triclinic C$_{18}$H$_{12}$N$_4$ (P-1), under an applied pressure of 1 GPa by r²SCAN+D3(BJ) => average volume per atom 10 Å^3/atom [experimental value: C18H12N4 (P-1) at ambient pressure: volume 11.19 Å³/atom (295 K, diffraction)]
Ce2CN2O2 (P-3m1), on the lattice of Sm2CN2O2 by LDA+U => net spin moment 0.3 μB per atom
tetragonal HfZrSi (I4/mmm) by DFT (r2SCAN) => N(E) within ~0.2 eV of E$_F$ 0.639 states/eV per atom, G$_H$ 66.19 GPa, polycrystalline Young's modulus (Hill) 169.9 GPa, second-order elastic constant C$_{11}$ 175.9 GPa, second-order elastic constant C$_{12}$ 123.2 GPa, second-order elastic constant C$_{13}$ 74.17 GPa
trigonal Co$_3$PdPt$_2$ (P3m1) by rMS-RPBEl => N(E) within ~0.2 eV of E$_F$ 0.876 states/eV per atom, DOS spin polarization near E$_F$ -58.90 %, largest local magnetic moment (spin contribution) 2.031 Bohr magnetons
monoclinic TlMoOCl$_4$ (C2), uniaxial [001] strain of +1% by rev-vdW-DF2 => average volume per atom 24 Å^3/atom
CrRhPtPd (P4mm), -3% biaxial strain in the (100) plane by PBEsol+DMFT => maximum PM-phase persistent d-shell moment 0.991 Bohr magnetons, max. d-shell μ$_{inst}$ 2.345 Bohr magnetons, quasiparticle mass enhancement 1/Z 1.545
rhombohedral Au$_4$PdY (R3m) by DFT (r2SCAN) => N(E) within ~0.2 eV of E$_F$ 0.473 states/eV per atom
Zn4SSe3 (Pc) by Stillinger-Weber (force field) => average volume per atom 22 Å^3/atom
Hf2TiCrN4 (Imma) by SevenNet-l3i5 (machine-learned potential) => average volume per atom 11 Å^3/atom
tetragonal AgBaPO$_4$ (P-42c) by DFT (LDA) (remark: doubtful: it includes the strain energy of another functional's geometry) => E − E(I-4 ordering) 70.98 meV/atom
monoclinic GaAsO$_4$ (P2$_1$/c) by vdW-DF-cx => computed minimum vertical band gap 0.966 eV
tetragonal Ga$_2$Au$_2$Ce (I4/mmm) by DFT (PBEsol) (remark: doubtful) => lattice parameter c 10.11 angstrom
tetragonal Ni$_3$PdFeMn$_3$ (P4mm) by DFT (PBEsol) => net spin moment 2.0 μB per atom
hexagonal Co$_3$ScB$_2$ (P6/mmm) by DFT (r2SCAN) => N(E) within ~0.2 eV of E$_F$ 0.505 states/eV per atom
Au2CdGeS3Se (Cm) by HSEsol => m$_e$* 0.24 mₑ
trigonal Ti$_2$Si$_2$MoC$_5$ (P3m1), 0% unlike-species pairs, P3m1 ordering by DFT (r2SCAN) => lattice parameter a 3.189 angstrom, lattice parameter c 13.60 angstrom, mass density 4.270 g cm⁻³, average nearest-neighbour interatomic distance 1.944 angstrom